Crystal & Symmetry & System & Theory & Remark & Highest zone-center phonon [cm⁻¹] & expt. \\
\hline
RuNiAl2 & P4/mmm & - & PBEsol & without LO-TO splitting & 386 & - \\
InGa$_3$Se$_3$S & P3m1 & under 3 GPa pressure & PBE+D3(BJ) & without LO-TO splitting & 330 & - \\
BN & P$\bar{6}$m2 & under biaxial strain of +3% in the (0001) plane, other dimensions fixed & GFN1-xTB (tight binding) & without LO-TO splitting & 1085 & unstrained BN (hexagonal layered (h-BN), P63/mmc): highest zone-centre phonon = 1365 cm⁻¹ (powder, Raman spectroscopy) \\
antiperovskite Sr$_3$SnO & - & - & r²SCAN & without LO-TO splitting & 253 & - \\